First-principles data

According to r²SCAN, Ni5CuSb2 (R3m) (R3m ordering, 25% unlike pairs) has an energy of formation of 0.04 eV/atom.

At the PBEsol level, NbV3Ge8 (Immm) shows a volume of 14.8 Å³/atom.

At the PET-OMat-S (machine-learned potential) level, Ba2CoLiN (P4/mmm) shows a volume of 24.7 Å³/atom.

At the r2SCAN+rVV10 level, TiNbCo2Cu (P42/mnm) shows a calculated band gap of 0.00 eV.

According to r2SCANh, RhSnTe (P21/c) (+3% (010) biaxial strain) has a calculated band gap of 0.71 eV.

According to r2SCAN-L, TaTiCo10 (Pmmm) (remark: doubtful) has a net moment of 0.99 μB/atom.

At the HSE06 level, HfZrPtCo (F-43m) shows a lowest optical phonon at the zone centre (negative if imaginary) of 94.47 cm⁻¹.

According to rev-vdW-DF2, Ge2AlTaO6 (R-3) (R-3 ordering, 100% unlike pairs) has an energy relative to the R3 order of 0.085 meV/atom.

According to MACE-MPA-0 (machine-learned potential), Pd5NiGe4 (Pm) (+0.75% [100] uniaxial strain) has a volume of 15.9 Å³/atom.

According to PBEsol, Ag7Al3 (C2/m) ([001]–[010] shear strain: +0.75%) has an energy relative to the unstrained cell of 0.176 meV/atom and a shear stress of 0.467 GPa.

According to SG4, SrIrNiBiSb (P4/nmm) has a calculated band gap of 0.00 eV.

According to r²SCAN, MnS (P42/mnm) (at 7.5 GPa) has a net moment of 0.00 μB/atom.

According to MS0, titanium dioxide(B) (C2/m) (-1% [100] uniaxial strain) has a calculated smallest direct gap of 3.539 eV. In experiments on unstrained TiO2 (anatase, I41/amd), the smallest direct gap is 3.98 eV (experiment quoted from earlier work).

According to PBEsol+DMFT, RhAgPtNiAl4 (Pmmm) has a calculated band gap of 0.00 eV.

At the MACE-MPA-0 (machine-learned potential) level, TaNbB3 (Amm2) (+1% uniaxial strain along [010]) shows an energy relative to the unstrained cell of 0.977 meV/atom and a uniaxial stress, positive in tension of 3.064 GPa.

According to r2SCAN+rVV10, SnSTe (Cm) has a density of 5.218 g/cm³, a mean distance to the nearest neighbour of 2.642 Å, a lattice constant a of 27.78 Å, a lattice constant b of 3.909 Å, a lattice constant c of 6.673 Å and a β of the conventional cell of 102.1 °.